Within PET-OMAD-S (machine-learned potential), Ti$_2$WHf$_2$C$_5$ (#160) is found to have a compression modulus of 263 GPa. As measured, CaSe (Fm-3m) has a bulk modulus of 51 GPa (equation of state). Within PET-MAD-S 1.6+D3(BJ) (machine-learned potential), rock-salt CaSe is found to have a compression modulus of 52 GPa. GaLuO$_3$ (#161) was studied in DFT-PBEsol, where its compression modulus equals 160 GPa. Al$_4$As$_3$Sb (#25) was studied in PET-MAD-S 1.6 (machine-learned potential), where its compression modulus equals 62 GPa. ReNbSi$_4$ (#12) was studied in PET-OMat-S (machine-learned potential), where its compression modulus equals 203 GPa. Within DFT-PBEsol, ZrHf$_3$CN (#38) is found to have a compression modulus of 194 GPa. In3PAsSb (Imm2) was studied in DFT-PBEsol, where its compression modulus equals 53 GPa. Within PET-OMat-S+D3(BJ) (machine-learned potential), BiSb$_3$Se$_2$Te$_4$ (#8) is found to have a compression modulus of 27 GPa. Within PET-OMat-S+D3(BJ) (machine-learned potential), InAlPBi (Cm) is found to have a compression modulus of 51 GPa. Nb4W8TaMo (Amm2) was studied in PET-OMat-S (machine-learned potential), where its compression modulus equals 246 GPa. Within DFT-PBEsol, In2AlAs2Sb (P3m1) is found to have a compression modulus of 55 GPa. Co2Al3 (C2/m) was studied in PET-OMat-S (machine-learned potential), where its compression modulus equals 105 GPa. Within MACE-MPA-0 (machine-learned potential), AuCuSn2 (Pnnm) is found to have a compression modulus of 74 GPa. Hg$_3$CdTe$_4$ (#215) was studied in Stillinger-Weber (force field), where its compression modulus equals 42 GPa. NiFeYSi$_2$ (#119) was studied in PET-OMat-S (machine-learned potential), where its compression modulus equals 141 GPa. BiScLi$_2$S$_4$ (#12) was studied in DFT-PBEsol, where its compression modulus equals 51 GPa.